optB88-vdW predicts that a neutral La vacancy defect in LaZnHfAs3 in P2_1/m (24-site supercell, all Δμ = 0 relative to the elemental phases) (remark: doubtful: it includes the strain energy of another functional's geometry) has a formation energy of 5.04 eV.

hybrid DFT (HSE06) gives La2Ru2GeSi in P4mm a calculated band gap of 0.00 eV.

hybrid DFT (HSE06) gives a P substitutional on O (next to 1 Ir and 1 W) in IrWO5 in Pm (substitution level 1/20) a density of states within about 0.4 eV of the Fermi level of 0.214 states/eV per atom.

RS-DDH predicts that a Zn substitutional on Au in Fr4AuBr3 in Cmmm (substitution level 1/4) has a calculated widest gap near the Fermi level of 2.966 eV, a net spin moment of the cell of 1 μB and a largest spin moment on one atom of 0.088 μB.

DFT (r2SCAN) gives a Mg substitutional on In in B1 indium monophosphide (substitution level 1/16) a lattice constant a of 5.484 Å, a mean distance from the doped site to its 6 nearest neighbours of 2.756 Å and a change in volume per atom of -0.444 %.

DFT-PBEsol gives a (10-10) slab of Y3RhGa3Si2 in P-62m (film 11.8 angstroms in thickness) a surface energy of 1.38 J/m2.

DFT (r2SCAN) gives a neutral Si-on-Ni antisite defect (site 2 of 3) in La2Ni4AgSi3 in P-4m2 (simulation box of 30 atoms) a density of states within about 0.4 eV of the Fermi level of 0.587 states/eV per atom.

DFT (r2SCAN) predicts that a (101) slab of CoAuSn4 in P4/mmm (film 14.8 angstroms in thickness) has a density of states within about 0.2 eV of the Fermi level of 0.514 states/eV per atom.

MACE-MPA-0 (machine-learned potential) predicts that Hf2PdAu3 in P4mm has a volume of 18.2 Å³/atom.

In the lab, CoPt (P4/mmm) shows an ordered moment of 1.7 μB (for Co, on a powder). hybrid DFT (HSE06) predicts that L10 CoPt in P4/mmm (remark: doubtful: the cells may be in different spin or electronic states, so their differences needn't come from the stated change) has a density of states within about 0.4 eV of the Fermi level of 0.421 states/eV per atom, a spin polarisation near the Fermi level of -50.13 % and a largest spin moment on one atom of 2.363 μB.

HSE12 predicts that a Ti substitutional on Hf in HfRuNiZn in Pmmm (x_Ti = 12.5%) has a density of states within about 0.4 eV of the Fermi level of 0.149 states/eV per atom.

hybrid DFT (HSE06) predicts that a neutral Pd vacancy defect (site 2 of 2) in Pd2SeS3 in Pc (simulation box of 24 atoms) has a calculated widest gap near the Fermi level of 0.599 eV and a calculated gap between filled and empty levels of 0.000 eV.